Calculated properties

BEEF-vdW predicts that Sr2TeH2 in C2/m has a hole effective mass (harmonic mean over directions) of 0.654 m₀.
BLYP gives Na4AgCl5 in R-3m a hole effective mass (harmonic mean over directions) of 2.027 m₀.
TM predicts that HfTiSnS6 in Cm has a hole effective mass (harmonic mean over directions) of 0.892 m₀ and an optical transition energy (median) of 3.650 eV.
r²SCAN predicts that monoclinic Al₄SeS₃Te₂ in Cm, No. 8 has a hole effective mass (harmonic mean over directions) of 1.728 m₀, a G_Hill of 22.09 GPa, a modulus of elasticity (Hill average) of 53.36 GPa, an Al₂Se₂Te–Al₂S₂Te mixing energy (I41md endmembers as reference) of 1.290 meV/atom, a VRH Poisson's ratio of 0.208 and a polycrystalline P-wave velocity of 4.210 km/s.
LDA predicts that chalcopyrite CdSiSb₂ (remark: doubtful: the gap is so narrow that the bands may be inverted) has a hole effective mass (harmonic mean over directions) of 0.046 m₀.
vdW-DF2 gives Lu2Si2O7 in P21/c (remark: doubtful) a hole effective mass (harmonic mean over directions) of 1.958 m₀.
r²SCAN gives wurtzite zinc sulfide in P6₃mc, No. 186 a hole effective mass (harmonic mean over directions) of 0.497 m₀. When it is measured, the hole mass is 1.4 m_e (along c, top).
PBEsol gives monoclinic TaCsSBr₄ in C2, No. 5 a hole effective mass (harmonic mean over directions) of 1.466 m₀, a G_Hill of 5.93 GPa, a modulus of elasticity (Hill average) of 14.64 GPa, a VRH Poisson's ratio of 0.234 and a polycrystalline P-wave velocity of 1.863 km/s.
rev-vdW-DF2 gives monoclinic Sb₄SeS₂Te₃ in Cm, No. 8 a hole effective mass (harmonic mean over directions) of 0.399 m₀ and a Sb₄Se₃Te₃–Sb₄S₃Te₃ mixing energy (R3m endmembers as reference) of -2.142 meV/atom.
PBEsol predicts that monoclinic MoYN₃ in P2₁/m, No. 11 (remark: doubtful) has a hole effective mass (harmonic mean over directions) of 0.720 m₀.
PBEsol gives monoclinic SnSr₃Ba₂S₆ in C2, No. 5 (remark: doubtful) a hole effective mass (harmonic mean over directions) of 2.105 m₀.
LDA gives monoclinic In₃AlSc₄Y₂N₁₀ in C2, No. 5 a hole effective mass (harmonic mean over directions) of 0.597 m₀.
PBEsol gives orthorhombic SnTi₃O₈ in Immm, No. 71 a hole effective mass (harmonic mean over directions) of 2.088 m₀ and a SnO₂–TiO₂ mixing energy (P42/mnm endmembers as reference) of 28.54 meV/atom.
HSE06 gives tetragonal BiIn₂Pd₄Zr₄Sb in I4̄, No. 82 a hole effective mass (harmonic mean over directions) of 0.530 m₀ and a Zr₂Pd₂InSb–Zr₂Pd₂InBi mixing energy (I4̄2d endmembers as reference) of 0.558 meV/atom.
r2SCAN+D3(BJ)-ATM gives orthorhombic ZnSiO₃ (zinc metasilicate) in Pnc2, No. 30 a hole effective mass (harmonic mean over directions) of 1.752 m₀.
r²SCAN gives cubic NbTa₃Ag₄O₁₂ in Im3̄m, No. 229 a hole effective mass (harmonic mean over directions) of 1.599 m₀.
r²SCAN gives monoclinic PbSnSr₄S₆ in C2, No. 5 a hole effective mass (harmonic mean over directions) of 1.201 m₀, an optical transition energy (median) of 4.896 eV and a Sr₂SnS₃–Sr₂PbS₃ mixing energy (C2/c endmembers as reference) of 0.193 meV/atom.
LDA predicts that monoclinic Nb₂AlLaO₈ in P2, No. 3 (remark: doubtful) has a hole effective mass (harmonic mean over directions) of 1.290 m₀.
r²SCAN predicts that an isolated sheet of triclinic V₂NiF₁₂ in P1̄, No. 2 (1L) (remark: doubtful) has a hole effective mass (harmonic mean over directions) of 8.251 m₀.
rev-vdW-DF2 predicts that orthorhombic Sn₅Ge₃O₈ in Pmm2, No. 25 has a hole effective mass (harmonic mean over directions) of 1.299 m₀.
PBEsol predicts that cubic CrAsTe in P2₁3, No. 198 has a hole effective mass (harmonic mean over directions) of 0.371 m₀, a G_Hill of 53.06 GPa, a modulus of elasticity (Hill average) of 132.6 GPa, a single-crystal elastic constant C11 of 175.4 GPa, a single-crystal elastic constant C12 of 44.47 GPa and a single-crystal elastic constant C44 of 46.08 GPa.
r2SCAN+D3(BJ) gives InGaAl2Se6 in Cm (remark: doubtful) a hole effective mass (harmonic mean over directions) of 0.763 m₀.
r²SCAN predicts that monoclinic GaIn₂P₂Sb in Cm, No. 8 (remark: doubtful) has a hole effective mass (harmonic mean over directions) of 0.090 m₀.
r²SCAN predicts that orthorhombic Cd₅S₃Te₂ in Imm2, No. 44 has a hole effective mass (harmonic mean over directions) of 0.455 m₀.
r²SCAN predicts that AuAsO4 in C2/c has a hole effective mass (harmonic mean over directions) of 2.336 m₀, a G_Hill of 15.67 GPa, a modulus of elasticity (Hill average) of 39.73 GPa, a VRH Poisson's ratio of 0.268, a polycrystalline P-wave velocity of 2.854 km/s and a shear sound speed (polycrystalline) of 1.608 km/s.
LDA gives tetragonal Zn₂MgSSe₂ in I4̄m2, No. 119 a hole effective mass (harmonic mean over directions) of 0.329 m₀.
PBEsol predicts that tetragonal La₃Cu₄SbO₄S₂Se₂ in I4mm, No. 107 has a hole effective mass (harmonic mean over directions) of 1.015 m₀ and a Cu₂Sb₂O₂SSe–Cu₂La₂O₂SSe mixing energy (P4mm endmembers as reference) of -18.95 meV/atom.
r2SCAN+D3(BJ) predicts that an isolated sheet of orthorhombic Hf₂SSe₃ in Pmn2₁, No. 31 (1L) has a hole effective mass (harmonic mean over directions) of 0.207 m₀.
PBEsol predicts that tetragonal TaNa₂CsSe₄ in I4̄2m, No. 121 has a hole effective mass (harmonic mean over directions) of 1.265 m₀, a G_Hill of 6.53 GPa, a modulus of elasticity (Hill average) of 17.58 GPa, a single-crystal elastic constant C11 of 38.54 GPa, a single-crystal elastic constant C12 of 17.23 GPa and a single-crystal elastic constant C13 of 10.87 GPa.
r²SCAN gives tetragonal Cu₂CaGeSe₄ in I4̄2m, No. 121 a hole effective mass (harmonic mean over directions) of 0.750 m₀.
PBEsol predicts that triclinic WMo₃Zr₂O₁₆ in P1, No. 1 (remark: doubtful) has a hole effective mass (harmonic mean over directions) of 2.141 m₀.
HISS predicts that an isolated sheet of rhombohedral Sb₂S₂Te in R3m, No. 160 (1L) (remark: doubtful) has a hole effective mass (harmonic mean over directions) of 0.331 m₀.